Simulation summary

formula	symmetry	case	method	result	lab value
Pt8GeSi3	P2/m	-	PBEsol	formation energy -0.66 eV/atom	-
cubic KO3Ta	-	+0.8% biaxial strain in the (001) plane	rSCAN	calculated smallest direct gap 2.831 eV	unstrained KO3Ta (Pm-3m): smallest direct gap 4.15 eV (295 K, spectroscopic ellipsometry)
ZrPtSi2	Pmc21	-2% uniaxial strain along [010]	PET-OMAD-S (machine-learned potential)	energy relative to the unstrained cell 3.904 meV/atom; uniaxial stress, positive in tension -3.698 GPa	-
ordered Ga0.75In0.25N	R-3m, rhombohedral	at 20 GPa	PBEsol	lattice constant a 2.982 Å; lattice constant c 29.38 Å; density 8.368 g/cm³; mean distance to the nearest neighbour 2.092 Å; mean distance from the Ga site to its 6 nearest neighbours 2.078 Å	-
F6HgPb	P4/mmm, tetragonal	-	r²SCAN+D3(BJ)	density of states within about 0.2 eV of the Fermi level 0.125 states/eV per atom	-
BN	P-6m2, hexagonal	-	GW (G0W0@PBE)	calculated smallest direct gap 6.104 eV	BN (hexagonal (layered), P63/mmc): smallest direct gap 6.42 eV (film, 300 K, photocurrent excitation spectroscopy)
cubic CW	-	-	PET-OMAD-S (machine-learned potential)	volume 10.3 Å³/atom	CW (P-6m2): volume 10.38 Å³/atom (diffraction)
CGeSnTa	P3m1, trigonal	-	PBEsol	formation energy 0.67 eV/atom	-